DFT results

PbSnS$_{2}$ [P2$_{1}$/m], 2D sheet, 3L
functional: rev-vdW-DF2
remark: doubtful: the cells may differ in a second way, such as a distortion that only some of them made, so their differences needn't come from the stated change
calculated band gap: 1.00 eV
expt.: bulk PbSnS2 (Pnma): optical gap = 1.05 eV

NaAgCl$_{2}$ [P4/mmm]
functional: PBE
calculated band gap: 1.31 eV

ordered Sn$_{0.25}$Si$_{0.75}$C(11$\bar{2}$0) surface [P3m1], 6.4-Å-thick slab
functional: HSE06
calculated band gap: 1.66 eV

chromium silicon telluride (CrSiTe$_{3}$) [R$\bar{3}$], 2D sheet, 1L
functional: LDA
calculated band gap: 0.46 eV
expt.: bulk CrSiTe3 (layered rhombohedral R-3): band gap = 0.4 eV (single crystal, 300 K, UV-visible absorption)

Zr$_{3}$GeSi$_{2}$N$_{8}$ [Pm]
functional: LDA
calculated band gap: 1.65 eV

ordered InAs$_{0.5}$Sb$_{0.5}$(11$\bar{2}$0) surface [P3m1], 9.0-Å-thick slab
functional: HSE06
calculated band gap: 1.41 eV
expt.: InAs0.5Sb0.5 (alloy, zinc blende, F-43m): band gap = 0.11 eV (film, 5 K, magneto-infrared transmission)

Al$_{2}$NP(11$\bar{2}$0) surface [P3m1], 3.5-Å-thick slab
functional: PBEsol
calculated band gap: 2.58 eV

φ-AgIn2 [I4/mcm], (101) surface, 8.7 Å film
functional: revPBE
calculated band gap: 0.00 eV
expt.: bulk AgIn2 (C16, I4/mcm): band gap = 0 eV (a metal, no gap)

alpha-cesium tin iodide
functional: HSE06
calculated band gap: 0.87 eV

ScGaAl2O6 [R3]
functional: r2SCAN+rVV10
calculated band gap: 5.44 eV

WSeTe [P$\bar{3}$m1], 2D sheet, 1L
functional: HSE06@PBE
calculated band gap: 1.94 eV

NaLaO2 [I41/amd]
functional: HSE06
calculated band gap: 4.56 eV